DFT results

Task: estimate the DFT-r2SCAN result for monoclinic TiNbO₃N (No. 14).
Answer: E_f -2.63 eV/atom

Q: What does DFT-HSE06 give for CsBSe2 (R-3c)?
A: The E_f is -0.76 eV/atom.

Q: What does r²SCAN+U give for cubic CsTlNi₂Cr₃O₁₂ (No. 198)?
A: The E_f is -1.66 eV/atom.

Q: What does r²SCANh give for La8(N3)N4F11 (C2/m)?
A: The E_f is -3.11 eV/atom.

Task: estimate the DFT-r2SCAN result for Ta2O3F3 (R-3m).
Answer: E_f -3.23 eV/atom

Q: What does DFT-r2SCAN give for Ba6PbO8 (Fm-3m)?
A: The E_f is -2.45 eV/atom.

Task: estimate the DFT-r2SCAN result for cubic potassium tantalum oxide.
Answer: E_f -2.94 eV/atom
Experimentally, it has a formation enthalpy of -1408 kJ/mol (perovskite, powder, calorimetry).

Task: estimate the DFT-r2SCAN result for cubic W₆OsPt (No. 200).
Answer: E_f 0.06 eV/atom